Relaxed structures from a DFT study of Ni on Nb's site in Nb2O5 (C2/c)

They can include metastable forms and reference structures, such as a clean host or a free molecule. Learned potentials proposed many of the starting structures, and made any amorphous part.

A periodic cell (Nb19NiO50, charge +4, net moment 1 μB), relaxed in HSE06 with forces of up to 0.23 eV/Å left:
70
Lattice="6.3972 -7.3394 0.0298 -7.8231 -2.4465 5.3619 -4.9713 -7.3394 -5.4214" pbc="T T T"
Nb -1.155 -13.353 -4.123
Nb -3.585 -10.776 -3.976
O 1.401 -13.471 -3.87
O 1.851 -12.434 -3.422
O -1.743 -10.123 -3.412
O -1.751 -15.02 -3.298
O -4.295 -9.387 -2.893
O -0.789 -12.504 -2.605
O -7.109 -10.141 -2.591
O -0.72 -7.641 -2.57
O -3.258 -11.81 -2.027
O 3.15 -9.543 -1.994
O -3.226 -6.987 -2.017
Nb -7.733 -8.75 -1.546
Nb -1.435 -10.962 -1.366
O 0.412 -10.389 -1.416
O -6.053 -7.883 -1.38
Nb -1.424 -6.145 -1.361
Nb 2.09 -6.144 -1.388
Nb -4.341 -13.215 -1.35
O -6.122 -12.81 -1.323
Nb -4.221 -8.433 -1.304
O 0.346 -5.458 -1.331
Nb 2.175 -10.753 -0.926
O -8.886 -11.953 -0.759
O -2.447 -9.457 -0.723
O -2.732 -14.529 -0.575
O 3.942 -7.016 -0.617
O -2.471 -4.544 -0.638
O -4.088 -14.973 -0.35
O -4.925 -5.212 -0.254
O -4.936 -10.071 -0.177
O 1.478 -7.6 -0.089
O 1.432 -2.648 -0.134
O -7.916 -14.482 0.098
O -1.481 -12.025 0.059
O -7.952 -9.601 0.065
O -1.461 -7.084 0.149
O -1.482 -2.209 0.168
O -3.96 -12.588 0.641
O -10.177 -10.154 0.554
O -3.963 -7.703 0.649
O 2.295 -5.19 0.736
O -4.02 -2.747 0.713
O -6.677 -11.779 1.313
Nb -8.406 -11.105 1.322
Nb -4.904 -11.022 1.321
Ni -10.789 -8.622 1.342
Nb -2.181 -8.613 1.348
O -6.754 -6.791 1.273
Nb -4.983 -6.147 1.279
Nb -2.048 -3.865 1.275
O -0.39 -9.271 1.354
Nb -8.517 -6.087 1.375
O -0.321 -4.415 1.422
Nb 1.274 -8.401 1.514
O -3.184 -10.136 2.042
O -3.165 -5.256 1.97
O -9.428 -7.599 2.095
O -5.719 -9.569 2.507
O 0.672 -6.943 2.543
O -5.68 -4.644 2.463
O -2.178 -7.629 2.822
O -8.511 -5.092 2.836
O -4.7 -7.046 3.342
O -4.689 -2.129 3.282
Nb -5.671 -3.658 3.938
Nb -2.987 -6.159 4.018
Nb -2.842 -10.968 4.086
O -1.065 -10.316 4.147

A periodic cell (Nb19NiO50, charge +5), relaxed in DD-RSH-CAM with forces of up to 0.49 eV/Å left:
70
Lattice="6.3972 -7.3394 0.0298 -7.8231 -2.4465 5.3619 -4.9713 -7.3394 -5.4214" pbc="T T T"
Nb -1.161 -13.357 -4.102
O 1.282 -13.352 -3.953
Nb -3.57 -10.79 -3.98
O 1.887 -12.524 -3.396
O -1.734 -10.13 -3.368
O -1.756 -14.982 -3.268
O -4.276 -9.431 -2.854
O -0.806 -12.474 -2.609
O -7.071 -10.154 -2.627
O -0.69 -7.619 -2.602
O -3.167 -6.942 -2.226
O -3.308 -11.832 -2.033
O 3.125 -9.536 -2.003
Nb -7.722 -8.818 -1.564
Nb -1.417 -10.918 -1.408
O 0.393 -10.375 -1.38
O -6.003 -7.896 -1.433
Nb -1.419 -6.14 -1.357
Nb 2.097 -6.137 -1.373
O 0.339 -5.477 -1.365
Nb -4.331 -13.189 -1.299
O -6.116 -12.845 -1.319
Nb -4.242 -8.444 -1.318
Nb 2.176 -10.73 -0.919
O -8.887 -11.956 -0.733
O -2.427 -9.46 -0.735
O 3.946 -7.034 -0.6
O -2.49 -4.556 -0.648
O -2.832 -14.613 -0.467
O -4.105 -15.146 -0.183
O -4.899 -10.027 -0.169
O -4.94 -5.174 -0.217
O 1.454 -2.624 -0.103
O -1.534 -12.045 0.021
O -7.817 -9.607 0.027
O 1.477 -7.535 -0.018
O -7.909 -14.5 0.075
O -1.49 -7.106 0.105
O -1.493 -2.242 0.119
O -4.015 -12.603 0.631
O -3.955 -7.657 0.589
O -10.219 -10.164 0.658
O 2.317 -5.162 0.733
O -4.026 -2.713 0.696
Nb -2.029 -3.868 1.247
O -6.684 -11.72 1.304
Nb -8.431 -11.075 1.305
Nb -4.925 -10.992 1.322
Nb -2.194 -8.609 1.341
O -6.751 -6.748 1.283
Nb -4.959 -6.119 1.286
Nb -8.481 -6.028 1.29
O -0.397 -9.215 1.369
Ni -10.657 -8.696 1.372
O -0.313 -4.407 1.381
Nb 1.276 -8.388 1.546
O -3.186 -10.132 2.032
O -3.169 -5.238 1.969
O -9.511 -7.633 2.07
O -5.691 -9.572 2.538
O -5.666 -4.635 2.514
O 0.684 -7.016 2.681
O -2.211 -7.6 2.78
O -8.577 -5.13 2.785
O -4.637 -2.145 3.297
O -4.699 -7.052 3.353
Nb -2.99 -6.157 4.014
Nb -5.666 -3.654 3.97
Nb -2.856 -10.97 4.069
O -7.473 -3.025 4.077

A periodic cell (Nb19NiO50, charge +5, net moment 2 μB), relaxed in DD-RSH-CAM with forces of up to 0.69 eV/Å left:
70
Lattice="6.3972 -7.3394 0.0298 -7.8231 -2.4465 5.3619 -4.9713 -7.3394 -5.4214" pbc="T T T"
Nb -1.192 -13.346 -4.119
Nb -3.572 -10.732 -3.994
Ni -2.883 -6.293 -3.907
O 1.297 -13.326 -3.719
O -1.731 -10.101 -3.429
O 1.792 -12.357 -3.25
O -1.749 -15.016 -3.225
O -4.272 -9.362 -2.923
O -0.865 -12.475 -2.607
O -7.067 -10.217 -2.608
O -0.743 -7.608 -2.64
O -3.307 -11.734 -2.069
O 3.177 -9.554 -1.988
O -3.215 -6.998 -2.024
Nb -7.666 -8.859 -1.62
Nb -4.377 -13.07 -1.363
O -6.153 -12.788 -1.358
Nb -1.419 -10.951 -1.381
O 0.405 -10.383 -1.385
O -6.02 -7.962 -1.372
Nb -1.402 -6.165 -1.378
Nb 2.098 -6.153 -1.378
Nb -4.19 -8.456 -1.3
O 0.359 -5.494 -1.341
Nb 2.176 -10.733 -0.912
O -8.875 -11.988 -0.803
O -2.449 -9.462 -0.732
O -2.828 -14.543 -0.628
O 3.943 -7.024 -0.577
O -2.456 -4.552 -0.634
O -4.007 -14.979 -0.33
O -4.907 -5.197 -0.257
O -4.911 -10.099 -0.162
O 1.452 -2.648 -0.167
O -1.547 -12.034 0.021
O -8.002 -9.607 0.031
O 1.5 -7.553 -0.003
O -7.941 -14.496 0.098
O -1.462 -7.093 0.121
O -1.475 -2.226 0.159
O -10.22 -10.273 0.498
O -3.996 -12.626 0.594
O -3.956 -7.705 0.623
O 2.292 -5.17 0.734
O -4.02 -2.725 0.701
Nb -2.023 -3.935 1.216
O -6.664 -11.755 1.315
Nb -8.386 -11.102 1.275
Nb -4.89 -11.009 1.345
Nb -2.188 -8.607 1.338
O -6.758 -6.749 1.265
Nb -4.971 -6.143 1.251
O -0.392 -9.227 1.364
Nb -8.493 -6.037 1.423
O -0.295 -4.414 1.398
Nb 1.262 -8.379 1.568
O -3.154 -5.278 1.94
O -3.185 -10.134 2.043
O -9.436 -7.519 2.114
O -5.657 -4.662 2.423
O -5.709 -9.603 2.542
O 0.674 -6.954 2.653
O -2.192 -7.63 2.8
O -8.466 -5.053 2.851
O -4.707 -7.074 3.332
O -4.688 -2.153 3.289
Nb -5.685 -3.697 3.897
Nb -3.011 -6.193 4.011
Nb -2.843 -10.961 4.116
O -7.459 -2.997 4.098

A periodic cell (Nb19NiO50, charge +4, net moment 1 μB), relaxed in DD-RSH-CAM with forces of up to 0.41 eV/Å left:
70
Lattice="6.3972 -7.3394 0.0298 -7.8231 -2.4465 5.3619 -4.9713 -7.3394 -5.4214" pbc="T T T"
Nb -1.179 -13.344 -4.111
Nb -3.56 -10.71 -4.002
Ni -2.823 -6.381 -3.937
O 1.272 -13.493 -3.697
O -1.734 -10.133 -3.414
O -1.754 -14.993 -3.262
O 1.764 -12.48 -3.34
O -4.268 -9.368 -2.906
O -0.766 -7.581 -2.668
O -0.851 -12.481 -2.594
O -7.042 -10.207 -2.636
O -3.302 -11.741 -2.059
O 3.152 -9.55 -2.011
O -3.206 -6.992 -2.016
Nb -7.66 -8.855 -1.631
Nb -4.369 -13.074 -1.364
O -6.14 -12.779 -1.359
Nb -1.423 -10.938 -1.387
O 0.41 -10.383 -1.386
O -6.005 -7.904 -1.426
Nb -1.428 -6.159 -1.376
Nb 2.077 -6.147 -1.356
O 0.347 -5.488 -1.359
Nb -4.219 -8.438 -1.282
Nb 2.173 -10.733 -0.907
O -8.841 -11.999 -0.783
O -2.437 -9.454 -0.725
O -2.788 -14.534 -0.643
O 3.939 -7.026 -0.578
O -2.465 -4.547 -0.643
O -3.973 -14.976 -0.347
O -4.915 -5.171 -0.213
O 1.408 -2.762 -0.224
O -4.909 -10.063 -0.148
O -1.548 -12.017 0.026
O -7.829 -9.567 -0.001
O 1.477 -7.554 -0.009
O -7.904 -14.508 0.1
O -1.463 -7.076 0.12
O -1.488 -2.229 0.139
O -10.203 -10.362 0.468
O -4.008 -12.614 0.591
O -3.959 -7.682 0.637
O 2.299 -5.18 0.734
O -4.027 -2.715 0.7
Nb -8.495 -11.044 1.212
Nb -2.003 -3.937 1.221
O -6.71 -11.711 1.255
Nb -4.971 -11.019 1.344
Nb -2.226 -8.614 1.345
O -6.768 -6.725 1.282
Nb -4.994 -6.09 1.318
O -0.407 -9.214 1.367
Nb -8.515 -6.024 1.417
O -0.282 -4.422 1.404
Nb 1.251 -8.391 1.569
O -3.121 -5.28 1.95
O -3.188 -10.127 2.052
O -9.472 -7.501 2.087
O -5.596 -4.662 2.523
O -5.704 -9.602 2.564
O 0.671 -6.964 2.657
O -2.179 -7.632 2.807
O -8.478 -5.047 2.85
O -4.662 -2.133 3.29
O -4.691 -7.079 3.351
Nb -2.994 -6.205 4.018
Nb -5.676 -3.65 4.032
Nb -2.853 -10.95 4.102
O -7.466 -2.986 4.126

A periodic cell (Nb19NiO50, charge +3, net moment 2 μB), relaxed in DD-RSH-CAM with forces of up to 0.22 eV/Å left:
70
Lattice="6.3972 -7.3394 0.0298 -7.8231 -2.4465 5.3619 -4.9713 -7.3394 -5.4214" pbc="T T T"
O 1.369 -13.922 -4.675
Nb -1.13 -13.305 -4.142
Nb -3.62 -10.772 -3.987
Ni -3.169 -6.184 -3.565
O -1.714 -10.072 -3.392
O -1.748 -14.965 -3.341
O -4.226 -9.374 -2.859
O 2.21 -11.984 -2.809
O -0.714 -12.474 -2.638
O -7.177 -10.013 -2.607
O -0.723 -7.597 -2.57
O -3.236 -11.803 -2.11
O 3.166 -9.533 -2.015
O -3.195 -7.039 -1.839
Nb -4.114 -13.26 -1.399
Nb -1.385 -10.932 -1.376
Nb -7.848 -8.551 -1.421
Nb 2.187 -6.132 -1.426
O -5.98 -12.977 -1.264
O 0.428 -10.356 -1.315
O -6.047 -7.925 -1.341
Nb -1.365 -6.084 -1.271
O 0.414 -5.49 -1.298
Nb -4.244 -8.486 -1.238
Nb 2.203 -10.871 -1.106
O -8.818 -11.908 -0.778
O -2.614 -14.408 -0.672
O -2.413 -9.478 -0.689
O 3.954 -7.002 -0.661
O -2.4 -4.554 -0.624
O -4.896 -10.122 -0.18
O -4.884 -5.205 -0.184
O 1.507 -7.582 -0.078
O 1.49 -2.588 -0.109
O -5.869 -15.651 -0.044
O -1.51 -12.015 0.005
O -7.973 -14.407 0.074
O -7.969 -9.522 0.078
O -1.46 -2.164 0.105
O -1.424 -7.087 0.188
O -3.993 -12.678 0.626
O -10.263 -10.097 0.598
O -3.944 -7.722 0.679
O 2.307 -5.162 0.749
O -3.955 -2.771 0.661
O -6.693 -11.685 1.315
Nb -8.441 -11.052 1.341
Nb -4.891 -11.075 1.31
Nb -2.138 -8.606 1.347
O -6.721 -6.769 1.276
Nb -8.531 -6.173 1.306
Nb -4.948 -6.161 1.317
Nb -2.141 -3.708 1.347
O -0.342 -9.227 1.354
Nb 1.392 -8.504 1.422
O -0.348 -4.263 1.41
O -3.181 -10.141 1.988
O -3.115 -5.224 2.017
O -9.399 -7.622 2.096
O -5.66 -9.574 2.497
O -5.615 -4.647 2.466
O 0.748 -7.063 2.635
O -8.564 -5.112 2.728
O -2.184 -7.64 2.825
O -4.666 -7.031 3.326
O -4.678 -2.115 3.341
Nb -5.613 -3.679 3.932
O -7.441 -3.082 3.949
Nb -2.832 -11.005 3.999
Nb -2.859 -6.088 4.005

A periodic cell (Nb19NiO50, charge +2, net moment 1 μB), relaxed in DD-RSH-CAM with forces of up to 0.28 eV/Å left:
70
Lattice="6.3972 -7.3394 0.0298 -7.8231 -2.4465 5.3619 -4.9713 -7.3394 -5.4214" pbc="T T T"
O 1.384 -13.885 -4.708
Nb -1.146 -13.301 -4.139
Nb -3.668 -10.792 -3.977
Ni -3.18 -6.162 -3.552
O -1.713 -10.065 -3.378
O -1.738 -14.973 -3.343
O 2.193 -12.012 -2.785
O -4.233 -9.376 -2.848
O -0.757 -12.477 -2.628
O -7.175 -10.025 -2.583
O -0.711 -7.605 -2.564
O -3.259 -11.799 -2.119
O 3.202 -9.475 -2.028
O -3.183 -7.046 -1.842
Nb -4.109 -13.276 -1.421
Nb 2.217 -11.041 -1.351
Nb -1.361 -10.915 -1.373
Nb -7.845 -8.552 -1.406
Nb 2.182 -6.133 -1.424
O -5.982 -12.983 -1.259
O 0.411 -10.367 -1.319
O -6.047 -7.93 -1.331
Nb -1.355 -6.09 -1.279
O 0.416 -5.478 -1.302
Nb -4.23 -8.493 -1.224
O -8.812 -11.907 -0.765
O -2.601 -14.406 -0.672
O -2.413 -9.456 -0.676
O 3.955 -6.986 -0.655
O -2.402 -4.56 -0.66
O -4.882 -10.113 -0.159
O -5.848 -15.626 -0.079
O 1.518 -7.582 -0.088
O -4.873 -5.174 -0.133
O 1.489 -2.578 -0.088
O -1.509 -12.011 0.006
O -7.982 -14.4 0.09
O -7.966 -9.527 0.089
O -1.456 -2.145 0.115
O -1.411 -7.075 0.19
O -3.986 -12.676 0.627
O -10.275 -10.1 0.618
O -3.936 -7.709 0.684
O -3.928 -2.753 0.705
O 2.294 -5.159 0.75
O -6.688 -11.692 1.326
Nb -8.443 -11.063 1.345
Nb -4.878 -11.09 1.328
O -6.719 -6.771 1.274
Nb -8.528 -6.17 1.301
Nb -4.947 -6.155 1.336
Nb -2.226 -3.668 1.338
O -0.336 -9.224 1.354
Nb -2.122 -8.604 1.35
Nb 1.438 -8.574 1.376
O -0.387 -4.232 1.371
O -3.169 -10.127 1.979
O -3.12 -5.222 2.032
O -9.373 -7.644 2.078
O -5.661 -9.557 2.489
O -5.625 -4.657 2.496
O 0.768 -7.07 2.632
O -8.556 -5.126 2.729
O -2.183 -7.63 2.83
O -4.662 -7.031 3.344
O -4.684 -2.113 3.362
Nb -2.876 -11.017 3.999
O -1.057 -10.426 3.966
Nb -2.86 -6.083 4.014
Nb -5.643 -3.668 3.951

A periodic cell (Nb19NiO50, charge +1), relaxed in DD-RSH-CAM with forces of up to 0.50 eV/Å left:
70
Lattice="6.3972 -7.3394 0.0298 -7.8231 -2.4465 5.3619 -4.9713 -7.3394 -5.4214" pbc="T T T"
O 1.457 -13.942 -4.416
Nb -0.913 -13.348 -4.121
Nb -3.585 -10.903 -4.023
Ni -3.335 -6.204 -3.664
O -1.693 -14.953 -3.414
O -1.723 -10.097 -3.35
O -4.218 -9.479 -2.816
O 2.274 -12.149 -2.743
O -0.717 -12.487 -2.606
O -7.156 -10.006 -2.637
O -0.694 -7.603 -2.532
O -3.233 -11.851 -2.101
O 3.144 -9.505 -2.061
O -3.17 -7.042 -1.955
Nb -4.13 -13.304 -1.418
Nb -1.37 -10.92 -1.361
Nb -7.829 -8.546 -1.428
O -6.018 -7.894 -1.406
Nb 2.188 -6.115 -1.377
O -5.991 -12.91 -1.319
Nb 2.229 -11.059 -1.346
O 0.421 -10.407 -1.341
Nb -4.245 -8.525 -1.288
Nb -1.381 -6.104 -1.32
O 0.4 -5.467 -1.326
O -2.595 -14.399 -0.682
O -8.832 -11.877 -0.725
O -2.399 -9.453 -0.681
O 3.969 -7.008 -0.689
O -2.417 -4.566 -0.665
O -4.891 -10.062 -0.145
O 1.496 -7.577 -0.099
O -4.902 -5.154 -0.087
O 1.481 -2.643 -0.092
O -1.528 -12.018 0.028
O -7.833 -9.475 0.05
O -7.901 -14.4 0.053
O -1.48 -2.184 0.058
O -5.601 -15.556 0.23
O -1.442 -7.066 0.15
O -4.027 -12.666 0.614
O -10.287 -10.065 0.743
O -3.951 -7.665 0.678
O 2.439 -5.195 0.743
O -3.941 -2.766 0.651
O -6.766 -11.604 1.262
Nb -5.011 -11.092 1.322
Nb -8.658 -10.958 1.319
O -0.341 -9.189 1.337
O -6.769 -6.742 1.292
Nb -8.598 -6.192 1.266
Nb -2.191 -3.676 1.31
Nb -2.172 -8.597 1.355
Nb 1.435 -8.581 1.359
Nb -4.976 -6.141 1.375
O -0.362 -4.255 1.362
O -3.162 -10.117 1.991
O -9.536 -7.722 1.996
O -3.137 -5.197 2.031
O -5.644 -9.539 2.528
O 0.784 -7.078 2.616
O -5.625 -4.618 2.601
O -8.62 -5.164 2.703
O -2.189 -7.595 2.807
O -4.653 -2.092 3.348
O -4.664 -7.011 3.358
Nb -2.876 -10.992 3.971
O -1.077 -10.41 3.985
Nb -2.852 -6.042 4.018
Nb -5.66 -3.591 4.043

A periodic cell (Nb19NiO50, charge +1), relaxed in DD-RSH-CAM with forces of up to 0.42 eV/Å left:
70
Lattice="6.3972 -7.3394 0.0298 -7.8231 -2.4465 5.3619 -4.9713 -7.3394 -5.4214" pbc="T T T"
O 1.337 -14.02 -4.576
Nb -1.146 -13.302 -4.135
Nb -3.675 -10.782 -3.979
Ni -3.11 -6.244 -3.628
O -1.736 -14.965 -3.38
O -1.724 -10.091 -3.367
O 2.226 -12.058 -2.797
O -4.229 -9.367 -2.845
O -0.756 -12.487 -2.619
O -7.149 -10 -2.608
O -0.739 -7.589 -2.573
O -3.272 -11.806 -2.113
O 3.175 -9.482 -2.07
O -3.161 -7.04 -1.838
Nb -4.099 -13.282 -1.412
Nb 2.229 -11.068 -1.379
Nb -1.352 -10.9 -1.39
Nb -7.82 -8.543 -1.416
O -6.014 -7.87 -1.376
Nb 2.175 -6.134 -1.418
O 0.425 -10.378 -1.339
Nb -1.37 -6.101 -1.274
O 0.413 -5.483 -1.32
O -5.973 -12.995 -1.241
Nb -4.242 -8.477 -1.209
O -8.79 -11.928 -0.761
O -2.598 -14.399 -0.666
O -2.387 -9.443 -0.675
O 3.95 -6.993 -0.663
O -2.407 -4.556 -0.667
O -4.875 -10.072 -0.151
O 1.507 -7.582 -0.091
O -4.874 -5.152 -0.111
O 1.459 -2.671 -0.129
O -1.508 -12.005 -0.009
O -5.897 -15.742 0.071
O -7.949 -14.434 0.095
O -7.802 -9.483 0.055
O -1.472 -2.157 0.074
O -1.395 -7.056 0.2
O -4 -12.662 0.625
O -10.22 -10.173 0.569
O -3.931 -7.676 0.691
O -3.932 -2.75 0.7
O 2.29 -5.165 0.755
O -6.748 -11.642 1.248
Nb -4.989 -11.109 1.317
Nb -8.613 -10.989 1.292
O -6.719 -6.738 1.285
Nb -8.537 -6.15 1.287
Nb -2.227 -3.666 1.332
O -0.342 -9.216 1.353
Nb -2.152 -8.613 1.357
Nb 1.429 -8.58 1.373
Nb -4.959 -6.102 1.382
O -0.401 -4.234 1.379
O -3.164 -10.105 1.991
O -3.101 -5.214 2.045
O -9.372 -7.622 2.052
O -5.669 -9.562 2.493
O 0.775 -7.077 2.636
O -5.581 -4.64 2.576
O -8.559 -5.101 2.72
O -2.175 -7.626 2.833
O -4.657 -7.043 3.354
O -4.655 -2.096 3.359
Nb -2.878 -11.003 3.97
O -1.055 -10.41 3.992
Nb -2.842 -6.096 4.03
Nb -5.635 -3.612 4.055

A periodic cell (Nb19NiO50, net moment 1 μB), relaxed in DD-RSH-CAM with forces of up to 0.39 eV/Å left:
70
Lattice="6.3972 -7.3394 0.0298 -7.8231 -2.4465 5.3619 -4.9713 -7.3394 -5.4214" pbc="T T T"
Nb -0.629 -13.511 -4.092
Nb -3.506 -10.988 -4.102
O -5.409 -6.811 -3.99
Ni -3.52 -6.217 -3.666
O -1.723 -10.052 -3.426
O -1.747 -15.007 -3.316
O 2.172 -11.936 -2.777
O -4.208 -9.472 -2.834
O -0.773 -12.42 -2.629
O -7.166 -10.033 -2.601
O -0.741 -7.585 -2.598
O -3.248 -11.799 -2.125
O 3.201 -9.445 -2.011
O -3.212 -7.034 -1.883
Nb -4.152 -13.252 -1.437
O -6.007 -12.835 -1.366
Nb -1.349 -10.975 -1.413
Nb -7.825 -8.517 -1.435
Nb -1.425 -6.089 -1.36
Nb 2.209 -10.995 -1.329
O 0.401 -10.329 -1.312
Nb -4.188 -8.566 -1.327
O -6.067 -7.968 -1.29
Nb 2.175 -6.064 -1.319
O 0.382 -5.479 -1.346
O -8.817 -11.918 -0.754
O -2.574 -14.367 -0.688
O -2.432 -9.449 -0.697
O -2.417 -4.551 -0.673
O 3.968 -6.997 -0.638
O -5.036 -14.953 -0.198
O -4.896 -10.079 -0.114
O 1.504 -7.564 -0.071
O -4.897 -5.155 -0.133
O 1.475 -2.581 -0.112
O -7.81 -14.432 0.046
O -1.509 -11.99 0.019
O -8.002 -9.524 0.065
O -1.429 -7.062 0.122
O -1.452 -2.174 0.086
O -4.003 -12.631 0.629
O -10.335 -10.111 0.604
O 2.4 -5.129 0.634
O -3.938 -7.672 0.697
O -3.919 -2.737 0.703
O -6.709 -11.645 1.332
Nb -8.482 -11.025 1.298
Nb -2.129 -8.583 1.315
O -6.754 -6.75 1.28
Nb -8.58 -6.178 1.303
Nb -4.96 -6.162 1.321
O -0.341 -4.244 1.34
Nb -2.16 -3.686 1.334
Nb -4.908 -11.031 1.375
O -0.333 -9.18 1.35
Nb 1.474 -8.563 1.386
O -3.148 -10.105 1.993
O -9.488 -7.64 2.017
O -3.123 -5.206 1.997
O -5.635 -4.647 2.514
O -5.623 -9.533 2.586
O 0.754 -7.043 2.622
O -8.57 -5.11 2.725
O -2.158 -7.596 2.789
O -4.647 -7.001 3.346
O -4.704 -2.11 3.363
Nb -2.854 -10.975 4.015
O -1.06 -10.337 3.993
Nb -2.859 -6.08 4.002
Nb -5.673 -3.644 3.965

A periodic cell (Nb19NiO50, net moment 5 μB), relaxed in DD-RSH-CAM with forces of up to 0.14 eV/Å left:
70
Lattice="6.3972 -7.3394 0.0298 -7.8231 -2.4465 5.3619 -4.9713 -7.3394 -5.4214" pbc="T T T"
Nb -0.631 -13.515 -4.091
Nb -3.509 -10.99 -4.104
O -5.406 -6.797 -4
Ni -3.52 -6.184 -3.72
O -1.724 -10.057 -3.43
O -1.745 -15.008 -3.315
O 2.152 -11.911 -2.764
O -4.211 -9.467 -2.845
O -0.773 -12.421 -2.625
O -7.165 -10.039 -2.596
O -0.739 -7.588 -2.611
O -3.257 -11.804 -2.125
O 3.206 -9.435 -2.005
O -3.221 -7.025 -1.921
Nb -4.155 -13.262 -1.433
O -6.003 -12.852 -1.354
Nb -1.346 -10.977 -1.413
Nb -7.822 -8.529 -1.434
Nb -1.436 -6.083 -1.376
O 0.374 -5.48 -1.354
Nb 2.205 -10.98 -1.32
O 0.391 -10.317 -1.299
Nb -4.184 -8.553 -1.342
O -6.068 -7.968 -1.296
Nb 2.167 -6.068 -1.319
O -8.814 -11.922 -0.756
O -2.578 -14.377 -0.68
O -2.442 -9.454 -0.708
O -2.418 -4.548 -0.673
O 3.966 -6.997 -0.64
O -4.902 -10.077 -0.118
O 1.505 -7.564 -0.076
O -4.898 -5.149 -0.129
O 1.475 -2.582 -0.114
O -4.937 -14.95 -0.046
O -7.817 -14.435 0.047
O -1.513 -11.994 0.02
O -8.005 -9.532 0.068
O -1.441 -7.069 0.102
O -1.451 -2.173 0.093
O -3.999 -12.632 0.63
O -10.35 -10.126 0.598
O 2.391 -5.133 0.634
O -3.939 -7.671 0.685
O -3.921 -2.734 0.713
O -6.699 -11.658 1.338
Nb -8.465 -11.044 1.299
O -0.333 -9.178 1.346
Nb -2.127 -8.58 1.306
O -6.752 -6.754 1.279
Nb -8.573 -6.173 1.31
Nb -4.957 -6.164 1.318
O -0.345 -4.25 1.345
Nb -2.159 -3.69 1.333
Nb -4.902 -11.024 1.373
Nb 1.472 -8.56 1.387
O -3.145 -10.103 1.984
O -9.486 -7.632 2.025
O -3.121 -5.209 1.997
O -5.636 -4.649 2.507
O -5.624 -9.532 2.582
O 0.753 -7.045 2.619
O -8.564 -5.108 2.731
O -2.16 -7.593 2.779
O -4.648 -7.006 3.345
O -4.705 -2.111 3.367
Nb -2.858 -10.974 4.022
O -1.06 -10.335 3.993
Nb -2.861 -6.089 4.003
Nb -5.678 -3.648 3.958

A periodic cell (Nb19NiO50, charge -1), relaxed in DD-RSH-CAM with forces of up to 0.20 eV/Å left:
70
Lattice="6.3972 -7.3394 0.0298 -7.8231 -2.4465 5.3619 -4.9713 -7.3394 -5.4214" pbc="T T T"
Nb -0.502 -13.538 -4.086
O -5.157 -6.72 -4.052
Nb -3.517 -11.099 -4.036
Ni -3.399 -6.067 -3.804
O -1.675 -15.017 -3.408
O -1.749 -10.093 -3.389
O 2.244 -12.031 -2.847
O -4.245 -9.537 -2.792
O -0.705 -12.505 -2.653
O -7.15 -10.048 -2.664
O -0.746 -7.583 -2.578
O -3.245 -6.946 -2.146
O -3.197 -11.917 -2.045
O 3.128 -9.471 -2.025
O -6.077 -12.834 -1.363
Nb -1.554 -11.064 -1.428
Nb 2.116 -11 -1.368
O 0.351 -10.456 -1.419
Nb -7.833 -8.536 -1.429
Nb -4.229 -8.519 -1.379
O -6.027 -7.923 -1.398
Nb -1.438 -6.064 -1.394
O 0.363 -5.467 -1.369
Nb 2.167 -6.071 -1.291
Nb -4.35 -13.663 -1.15
O -2.399 -14.361 -0.671
O -8.851 -11.904 -0.705
O -2.454 -9.457 -0.715
O -2.449 -4.573 -0.71
O 3.985 -7.016 -0.649
O -4.936 -10.003 -0.119
O 1.479 -7.574 -0.081
O -4.928 -5.146 -0.121
O -4.9 -14.972 -0.018
O -7.868 -14.444 0.044
O -7.842 -9.52 0.036
O -1.511 -7.083 0.047
O 1.471 -2.669 -0.036
O -1.483 -11.979 0.105
O -1.485 -2.195 0.063
O -3.969 -2.769 0.621
O -3.966 -12.545 0.654
O -10.335 -10.042 0.674
O -3.967 -7.629 0.654
O 2.407 -5.204 0.652
O -6.786 -11.582 1.289
Nb -8.666 -10.969 1.289
Nb -5.017 -11.017 1.331
O -0.345 -9.156 1.335
Nb -2.155 -8.601 1.308
O -6.766 -6.728 1.326
Nb -8.563 -6.139 1.255
O -0.378 -4.302 1.326
Nb -2.172 -3.695 1.292
Nb 1.477 -8.554 1.396
Nb -4.951 -6.123 1.355
O -9.595 -7.711 1.949
O -3.149 -10.102 1.995
O -3.175 -5.207 2.007
O -5.617 -9.531 2.605
O -5.644 -4.632 2.634
O 0.777 -7.143 2.672
O -8.612 -5.175 2.74
O -2.191 -7.576 2.752
O -4.671 -7.016 3.354
O -4.65 -2.14 3.362
Nb -2.902 -10.993 3.985
O -1.104 -10.387 4.012
Nb -2.893 -6.064 4.018
Nb -5.701 -3.61 4.095
